Simulation summary

trigonal rubidium hexafluorotitanate(IV) (Rb2TiF6) (P-3m1) by r2SCAN => volume 16.0 Å³/atom
cubic lanthanum(III) hydride by r2SCAN+rVV10 => volume 10.7 Å³/atom
ScGaS2 (R-3m) by HSE06+D3 => volume 20.0 Å³/atom
orthorhombic rubidium copper sulfide (RbCu5S3) (Pmma) by r2SCAN => volume 18.0 Å³/atom
tetragonal cesium rhodium bismuth antimonide (CsRh2BiSb) (I4mm) by PBE => volume 29.4 Å³/atom
Th3In (Pm-3n) by PBE => volume 31.7 Å³/atom
orthorhombic sodium lanthanum disulfide (NaLaS2) (Cmmm) by r2SCAN => volume 25.3 Å³/atom
Ru4SiP (Pmn21) by r2SCAN => volume 13.2 Å³/atom
orthorhombic cesium lanthanum cadmium selenide (CsLaCdSe3) (Cmcm) by r2SCAN+rVV10 => volume 33.4 Å³/atom
orthorhombic rubidium calcium bismuth oxide (RbCaBi2O6) (Pmc21) by r2SCAN => volume 14.9 Å³/atom
trigonal CuGeI3 (P-3m1) by r2SCAN+rVV10 => volume 31.7 Å³/atom
monoclinic antimony orthophosphate (SbPO4) (P21/m) by r2SCAN => volume 14.0 Å³/atom
orthorhombic lanthanum nickel germanide (LaNiGe) (Pnma) by r2SCAN => volume 19.5 Å³/atom
monoclinic lithium lutetium iodide (Li3LuI6) (C2) by r2SCAN+rVV10 => volume 34.3 Å³/atom
orthorhombic LiI·H2O (Amm2) by r2SCAN => volume 18.8 Å³/atom
Hg5Ga2Te8 (P-4m2) by PBE => volume 35.9 Å³/atom
MgZnO2 (P4/mmm) by r2SCAN+rVV10 => volume 9.4 Å³/atom
tetragonal cerium(IV) germanate (CeGeO4) (I41/a) by r2SCAN+U => volume 12.1 Å³/atom
HoOF (P-43m) by r2SCAN => volume 13.0 Å³/atom
GeSi10N12 (I-43m) by r2SCAN => volume 11.6 Å³/atom
Pb7Bi2Te10 (R-3m) by r2SCAN => volume 35.6 Å³/atom
BaSrPdBi (F-43m) by r2SCAN+rVV10 => volume 31.9 Å³/atom
tetragonal Mg-Rh-Ir-Be compound MgRh2Ir2Be2 (I4/mmm) by r2SCAN => volume 12.3 Å³/atom
orthorhombic KVO2(TeO3) (Pna21) by r2SCAN => volume 15.3 Å³/atom [measured: KVO2(TeO3) (P21/c): volume 15.41 Å³/atom (293 K, diffraction)]